First-principles data

Crystal & Space group & Case & experiment & Functional & Remark & Result \\
\hline
Ga$_5$Sb$_4$As & I$\bar{4}$m2, tetragonal & - & - & GGA-PBE & - & calculated density 5.258 g/cm^3; mean NN distance 2.642 Å; a-axis length 4.342 Å; lattice parameter c 30.51 Å; mean distance between the antimony site and the 4 closest atoms 2.677 Å \\
MgGa2GeN4 & I-4 & - & - & PBE+D3(BJ) & doubtful: it includes the strain energy of another functional's geometry & formation enthalpy -0.7 eV per atom \\
TiVO$_4$ & I$\bar{4}$m2, tetragonal & -2.4% uniaxial deformation along [001] & - & GGA-PBE & - & a-axis length 3.796 Å; lattice parameter c 9.347 Å; calculated density 4.015 g/cm^3; mean NN distance 1.932 Å; shortest bond length from Ti to its first coordination sphere 1.939 Å; longest Ti–X distance (X = first-shell neighbor) 2.008 Å \\
NaMgNdHg & F-43m & -2% uniaxial strain along [001] & - & GGA-PBEsol & not the ground state & calculated density 6.260 g/cm^3; mean NN distance 3.233 Å; shortest bond length from Nd to its first coordination sphere 3.233 Å; longest Nd–X distance (X = first-shell neighbor) 3.233 Å; average lateral strain 0.834 % \\
cubic barium titanium oxide & - & (001) plane strained biaxially by +1% & - & GGA-PBEsol & - & harmonic mean of the directional hole effective masses 1.134 m_0 \\
SrAl$_2$ZrO$_6$ & P4/mmm, tetragonal & under 4 GPa pressure & - & r²SCAN & - & harmonic mean of the directional hole effective masses 0.801 m_0 \\
TiNbCo$_4$ & F$\bar{4}$3m, cubic & (001) plane strained biaxially by -0.75% & - & SevenNet-l3i5 (machine-learned potential) & - & V/N 12 A^3/atom \\
LuBi$_2$FeO$_6$ & R3, rhombohedral & - & - & PBE0 & - & total magnetic moment per atom 0.5 μB/atom \\
Y$_2$RhZn & P4/mmm, tetragonal & - & - & WC & - & shear modulus (VRH average) 33.36 GPa; modulus of elasticity (Hill average) 88.93 GPa; elastic constant C$_{11}$ 124.3 GPa; elastic constant C$_{12}$ 81.71 GPa; elastic constant C$_{13}$ 67.31 GPa; elastic constant C$_{33}$ 119.3 GPa \\
WMoTe4 & - & sheet & - & GGA-PBE & - & lowest ω$_{opt}$(Γ) (< 0 if imaginary) 71.35 cm^-1 \\
Mg2GeO4 & P-3m1 & -0.5% biaxial strain in the (0001) plane & - & rigid-ion Morse (force field) & - & strain-induced change in total energy 0.357 meV atom⁻¹; mean in-plane normal stress in the tension-positive convention -1.028 GPa \\
In2PBr & Pmn21 & -1.5% uniaxial strain along [100] & - & PBE+D3(BJ) & - & a-axis length 3.799 Å; b 11.21 Å; lattice parameter c 5.517 Å; calculated density 4.813 g/cm^3; mean NN distance 2.662 Å; shortest bond length from Br to its first coordination sphere 2.751 Å \\
Al$_2$AsSb & P3m1, trigonal & (0001) plane strained biaxially by +2% & - & mBJ & - & theoretical minimum direct energy gap 0.827 eV \\
MnP-type chromium monophosphide & - & - & formation enthalpy = -124.2 kJ/mol (298.15 K, chemical vapour transport equilibria) & GGA-PBE & - & formation enthalpy -0.6 eV per atom \\
HgPbSTe & R3m, rhombohedral & - & - & LDA & - & V/N 33 A^3/atom \\
cubic perovskite lanthanum aluminum oxide & - & (001) plane strained biaxially by +1.6% & unstrained LaAlO3 (perovskite, R-3c): band gap = 5.6 eV & HSE06@PBE & - & theoretical energy gap 4.9 eV \\
P3-NaVS$_2$ & - & - & - & GGA-PBE & - & formation enthalpy -1.0 eV per atom \\
Zn$_3$CdTe$_4$ & P6$_3$mc, hexagonal & - & - & r²SCAN & - & V/N 30 A^3/atom \\
PtCu$_6$ & R$\bar{3}$m, rhombohedral & (0001) plane strained biaxially by -2% & - & GGA-PBEsol & - & V/N 12 A^3/atom \\
Ba2Cu2CS & P-6m2 & - & - & PET-MAD-S 1.6 (machine-learned potential) & without LO-TO splitting & ω$_{max}$(Γ) 301 cm^-1 \\
MnGa$_2$Al & Fm$\bar{3}$m, cubic & - & - & revPBE & not the ground state; doubtful: it includes the strain energy of another functional's geometry & formation enthalpy 0.1 eV per atom \\
Sn$_3$Ge$_4$Si$_5$ & P3m1, trigonal & (0001) plane strained biaxially by -1% & - & GFN1-xTB (tight binding) & - & strain-induced change in total energy 1.894 meV atom⁻¹; mean in-plane normal stress in the tension-positive convention -1.169 GPa \\
RuRh & R-3m & - & - & LDA & doubtful: it includes the strain energy of another functional's geometry & energy difference ΔE with respect to the P2/m phase 51.92 meV atom⁻¹ \\
B2 CoAl & Pm-3m & +2% biaxial strain in the (001) plane, other dimensions held & - & EAM (force field) & - & lowest ω$_{opt}$(Γ) (< 0 if imaginary) 262.9 cm^-1 \\